compound & space group & system & expt. & functional & result \\
\hline
Ti2PtCuAl2 & P-6m2 & - & - & r2SCAN+SOC & electronic DOS in a window of about ±0.2 eV centered on the Fermi energy 0.811 states/eV per atom \\
Re2O2BrCl3 & C2 & - & - & rev-vdW-DF2 & electronic DOS in a window of about ±0.2 eV centered on the Fermi energy 0.627 states/eV per atom \\
Ni3CuAl2 & P3m1 & +1.2% biaxial strain in the (11-20) plane & - & r2SCAN meta-GGA & electronic DOS in a window of about ±0.2 eV centered on the Fermi energy 0.697 states/eV per atom; strain energy 3.230 meV per atom; direction-averaged in-plane stress σ_ip (positive for tension) 3.544 GPa \\
ZrHf4Co & P4/mmm & on the lattice of ZrTi4Co & - & r2SCAN+rVV10 & electronic DOS in a window of about ±0.2 eV centered on the Fermi energy 0.811 states/eV per atom \\
Fe2B & I4/mcm & - & ordered moment = 1.9 μB (tetragonal CuAl2-type, for Fe) & rSCAN & electronic DOS in a window of about ±0.2 eV centered on the Fermi energy 0.440 states/eV per atom; spin polarization near E_F -56.56 %; largest on-site spin moment 2.490 Bohr magnetons \\
Sc2PtAl4Pb2 & I4/mmm & - & - & r2SCAN meta-GGA & electronic DOS in a window of about ±0.2 eV centered on the Fermi energy 0.361 states/eV per atom \\
V2GaC MAX phase & - & (10-10) in-plane biaxial strain of +2.4% & - & HSEsol & electronic DOS in a window of about ±0.2 eV centered on the Fermi energy 0.421 states/eV per atom; strain energy 17.83 meV per atom; direction-averaged in-plane stress σ_ip (positive for tension) 9.904 GPa \\
ScPd3B & Pm-3m & lattice parameters set to LaPd3B values & - & r2SCAN meta-GGA & electronic DOS in a window of about ±0.2 eV centered on the Fermi energy 0.719 states/eV per atom; shear modulus (VRH average) 10.06 GPa; VRH Young's modulus 29.02 GPa; elastic stiffness coefficient c11 142.1 GPa; elastic stiffness coefficient c12 54.22 GPa; elastic stiffness coefficient c44 1.14 GPa \\
Rb2TlScCl6 & P4/mmm & - & - & TPSS & electronic DOS in a window of about ±0.2 eV centered on the Fermi energy 0.164 states/eV per atom \\
L10 VRh & - & ε = +2% along [100], all other strain components zero & - & DFT-LDA & electronic DOS in a window of about ±0.2 eV centered on the Fermi energy 1.092 states/eV per atom; mean magnitude of the group velocity on the Fermi surface 4.395 10⁵ m/s; strain energy 7.306 meV per atom; uniaxial stress (+ tensile, − compressive) 8.660 GPa \\
Y3RuSn3Ge2 & P-62m & under uniaxial strain of +1.5% in the [1-100] direction & - & r2SCAN+rVV10 & electronic DOS in a window of about ±0.2 eV centered on the Fermi energy 0.477 states/eV per atom; strain energy -1.688 meV per atom; uniaxial stress (+ tensile, − compressive) -0.881 GPa \\
Pd4In & Imma & - & - & PBEsol+SOC & electronic DOS in a window of about ±0.2 eV centered on the Fermi energy 0.760 states/eV per atom \\
Ca2CoO2Cl2 & I4/mmm & - & - & rev-vdW-DF2 & electronic DOS in a window of about ±0.2 eV centered on the Fermi energy 0.470 states/eV per atom; spin polarization near E_F -73.11 %; largest on-site spin moment 1.816 Bohr magnetons \\
TiFe2Al & Fm-3m & - & - & LDA (VWN) & electronic DOS in a window of about ±0.2 eV centered on the Fermi energy 1.014 states/eV per atom; mean magnitude of the group velocity on the Fermi surface 2.155 10⁵ m/s; spin polarization near E_F -53.73 %; largest on-site spin moment 0.472 Bohr magnetons \\
TiRhCu2Ni2 & Imm2 & - & - & MVS & electronic DOS in a window of about ±0.2 eV centered on the Fermi energy 0.740 states/eV per atom \\
B2 ScRu & Pm-3m & - & Young's modulus = 155 GPa (B2) & WC & electronic DOS in a window of about ±0.2 eV centered on the Fermi energy 0.957 states/eV per atom; mean magnitude of the group velocity on the Fermi surface 5.124 10⁵ m/s; shear modulus (VRH average) 59.77 GPa; VRH Young's modulus 159.5 GPa; elastic stiffness coefficient c11 264.1 GPa; elastic stiffness coefficient c12 108.2 GPa \\
SnGeTe3 & P-31m & ε_biax = -3% in the (0001) plane, all other strains zero & - & r2SCAN+rVV10 & electronic DOS in a window of about ±0.2 eV centered on the Fermi energy 0.299 states/eV per atom; strain energy 17.68 meV per atom; direction-averaged in-plane stress σ_ip (positive for tension) -3.094 GPa \\
Cu2SnP2 & P-3m1 & - & - & HSE06 hybrid DFT & electronic DOS in a window of about ±0.2 eV centered on the Fermi energy 0.308 states/eV per atom \\
Sc2Ti2CdSb & I4mm & - & - & BLYP & electronic DOS in a window of about ±0.2 eV centered on the Fermi energy 1.628 states/eV per atom; spin polarization near E_F -4.63 %; largest on-site spin moment 0.485 Bohr magnetons \\
Nb2Ni & Fmmm & on the lattice of Nb2Pd & - & rVV10 & electronic DOS in a window of about ±0.2 eV centered on the Fermi energy 1.003 states/eV per atom; mean magnitude of the group velocity on the Fermi surface 3.799 10⁵ m/s \\
ScTaCoSi2 & C2/m & external pressure of 2 GPa & - & r2SCAN meta-GGA & electronic DOS in a window of about ±0.2 eV centered on the Fermi energy 0.599 states/eV per atom \\
MnCrP2 & P63/mmc & - & - & WC & electronic DOS in a window of about ±0.2 eV centered on the Fermi energy 0.633 states/eV per atom; spin polarization near E_F -5.75 %; largest on-site spin moment 1.256 Bohr magnetons \\
TiPdSi2 & P4/mmm & ε_biax = +2% in the (001) plane, all other strains zero & - & DFT-LDA & electronic DOS in a window of about ±0.2 eV centered on the Fermi energy 0.491 states/eV per atom; mean magnitude of the group velocity on the Fermi surface 4.204 10⁵ m/s; strain energy 12.29 meV per atom; direction-averaged in-plane stress σ_ip (positive for tension) 6.936 GPa \\
CsNaHgBi & R3m & - & - & r2SCAN+D4 & electronic DOS in a window of about ±0.2 eV centered on the Fermi energy 0.961 states/eV per atom; mean magnitude of the group velocity on the Fermi surface 2.156 10⁵ m/s \\